DFT results

[GGA-PBE] Ba3HfNb2O9 (P4/mmm): ΔHf = -3.05 eV/atom
[MACE-MPA-0 (machine-learned potential)] W2MoGe2Si4 (Cm): ΔHf = -0.26 eV/atom
[rSCAN] TiVSiGe (Pmm2): ΔHf = -0.33 eV/atom
[GGA-PBEsol] AlO6ScY2 (R3): ΔHf = -3.45 eV/atom
[PET-MAD-S 1.6 (machine-learned potential)] Ag5Al3Sb4 (Pmm2): ΔHf = 0.18 eV/atom
[GGA-PBE] CaF4Pb (R-3m): ΔHf = -3.11 eV/atom
[GGA-PBE] C12HgLi (P6/mmm): ΔHf = -0.12 eV/atom
[r²SCAN] CsRbI2 (P-3m1): ΔHf = -1.85 eV/atom
[SevenNet-l3i5+D3(BJ) (machine-learned potential)] MgO6Zn5 (R3): ΔHf = -1.66 eV/atom
[GGA-PBEsol] Cr3NNa (P-4m2): ΔHf = 0.34 eV/atom
[LAK] AsNb3P2 (Cm) (remark: doubtful: it includes the strain energy of another functional's geometry): ΔHf = -0.88 eV/atom
[GGA-PBE] MgNb2O6 (P-421m): ΔHf = -2.75 eV/atom [measured: MgNb2O6 (Pbcn): formation enthalpy -2576 kJ/mol, or -2.966 eV/atom (powder, DSC heat of reaction of MgO with Nb2O5)]
[rVV10] SnPbO2 (Cm): ΔHf = -1.27 eV/atom
[PBE+U] Co2LiO6V (C2/m): ΔHf = -1.78 eV/atom
[PBE+D3] HgPbS2 (R3m): ΔHf = -0.31 eV/atom
[MACE-MPA-0 (machine-learned potential)] Al2Co2CuPt (P-4m2): ΔHf = 0.00 eV/atom
[MACE-MPA-0 (machine-learned potential)] MnFePt6 (P4/mmm): ΔHf = -0.29 eV/atom
[rVV10] F4NaY (R-3m): ΔHf = -3.82 eV/atom [measured: F4NaY (alloy, P-6): formation enthalpy -2311 kJ/mol (298 K, oxide melt solution calorimetry)]
[GGA-PBEsol] BaIn2Al2 (Imm2): ΔHf = -0.31 eV/atom
[GGA-PBE] Mg2NbO6Sc (Pmm2) (remark: doubtful: it includes the strain energy of another functional's geometry): ΔHf = -2.66 eV/atom
[PET-OMat-S (machine-learned potential)] AlCu2Pt (R3m): ΔHf = -0.41 eV/atom
[vdW-DF] La3YO6 (Pm) (remark: doubtful: it includes the strain energy of another functional's geometry): ΔHf = -3.77 eV/atom
[GGA-PBEsol] HfN5Ti4 (I4/m): ΔHf = -1.94 eV/atom
[PBE+D3(BJ)] SnZnO2 (P4mm): ΔHf = -1.13 eV/atom
[MACE-MPA-0 (machine-learned potential)] Ti7V (P-6m2): ΔHf = 0.05 eV/atom
[GGA-PBE] Au5BrCl4 (I4/mmm) (remark: doubtful: it relaxed to a cell whose proportions differ from the given one's by over 8%): ΔHf = 0.14 eV/atom
[GGA-PBE] O9PbSr3Zr2 (P4/mmm): ΔHf = -2.72 eV/atom
[optB88-vdW] Al2As5In4Sb (P1) (remark: doubtful: it includes the strain energy of another functional's geometry): ΔHf = -0.28 eV/atom
[r²SCAN] PbTh (Pm-3m): ΔHf = -0.28 eV/atom
[GGA-PBE] AlLaLi2 (Fm-3m): ΔHf = -0.19 eV/atom
[RPBE] FeNi2Pt (P3m1): ΔHf = -0.02 eV/atom
[GGA-PBE] As7Mg6Ni16 (Fm-3m): ΔHf = -0.35 eV/atom